rhombohedral WSSe (R3m) / GW (G0W0@PBEsol) / computed lowest direct bandgap 2.256 eV; vs measured: WSSe (alloy, P63/mmc): optical gap = 1.77 eV (1 layer, micro-photoluminescence peak)